a constant relaxation time in r2SCAN with spin-orbit coupling predicts that cubic RbTaCl6 (space group F-43m) (temperature: 600, doping: 21) has a Seebeck coefficient with 10²¹ electrons per cm³ at 600 K from the bands alone of -183 μV/K and a Seebeck coefficient with 10²¹ holes per cm³ at 600 K from the bands alone of 195 μV/K. r²SCAN predicts that trigonal Cu2CoAlO4 (space group P-3m1) has a formation energy of -1.70 eV per atom. r²SCAN predicts that L12 ScAl3 (space group Pm-3m) has a phonon-limited resistivity at 300 K along the best direction in r2SCAN of 6.29 μΩ cm, a ratio of the highest to the lowest resistivity by direction in r2SCAN of 1, a phonon-limited resistivity at 77 K by Ziman's formula in r2SCAN of 0.45 μΩ cm, a rise of the phonon-limited resistivity with temperature at 300 K in r2SCAN of 0.41 % per K, a Drude lifetime of the electrons at 300 K of 22.1 fs and a plasma energy in r2SCAN of 5.93 eV. phonons alone in r2SCAN, at 300 K predicts that cubic Ta2ReTc (space group Fm-3m) has a mean free path of electrons at 300 K in r2SCAN of 48.8 nm. r2SCAN+U predicts that NiCo2TeO6 (space group R-3) has a largest atomic moment of 2.57 μB, a magnetisation of 0.00 T and a lead of parallel spins over the best other order of -5 meV per magnetic atom. r²SCAN predicts that rhombohedral PbGeTe2 (space group R3m) (temperature: 300, carriers: holes, doping: 19) has a holes' deformation potential of 2.9 eV and an electronic permittivity, as AMSET was given it of 29.2. r2SCAN+rVV10 predicts that monoclinic Cu2ZrBr6 (space group Cm) has a volume of 27.3 Å³ per atom. r2SCAN+rVV10 predicts that hexagonal Ba3AsN (space group P63/mmc) has a magnetic moment of 0.00 μB per atom. r²SCAN gives monoclinic PdP4 (space group C2/m) a magnetic moment of 0.00 μB per atom. HSE06 gives InO (space group I4/mmm) a formation energy of -1.37 eV per atom. r2SCAN+rVV10 predicts that tetragonal Cs2LiSbS4 (space group I-42m) has a lowest optical vibration at Γ of 37 cm⁻¹, a highest vibration at Γ, with the longitudinal shift of 395 cm⁻¹ and a mean frequency of the polar vibrations of 71 cm⁻¹. G0W0 with spin-orbit coupling gives monoclinic Y4Nb3O12(AsO4) (space group P2) a theoretical band gap of 5.95 eV. r²SCAN gives cubic MgNbPt (space group F-43m) a density of 8.86 g/cm³, an energy above competing phases of 311 meV/atom, a cohesive energy of 4.95 eV/atom and a states at Fermi level of 1.16 per eV per atom. r²SCAN predicts that trigonal Li3YN2 (space group P-3m1) has an electronic permittivity by r2SCAN of 6.10. DD-r2SCANH with spin-orbit coupling gives rhombohedral lead hafnium oxide (PbHfO3) (space group R3m) a theoretical band gap of 4.44 eV. When PbHfO3 (perovskite, Pbam) is measured, the band gap is 3.4 eV (optical measurement). r²SCAN gives rhombohedral magnesium fluorotitanate (MgTiF6) (space group R-3) a density of 2.93 g/cm³, an energy above competing phases of -63 meV/atom and a cohesive energy of 5.22 eV/atom.